[MS-PBEl] Mg4LaY in F-43m, -3% biaxial strain in the (110) plane: volume = 26.5 Å³ per atom
[r²SCAN] PdF2-type magnesium fluoride, at 2 GPa: computed band gap = 8.20 eV [experiment: MgF2 (P42/mnm) at ambient pressure: band gap = 12.0 eV]
[r²SCAN] 3R-cuprous aluminate, +1.6% uniaxial strain along [11-20]: volume = 10.0 Å³ per atom [experiment: unstrained CuAlO2 (R-3m): volume = 10.04 Å³/atom (diffraction)]
[B1WC] HgK₂GeSe₄ in I4̄2m, No. 121: computed band gap = 2.54 eV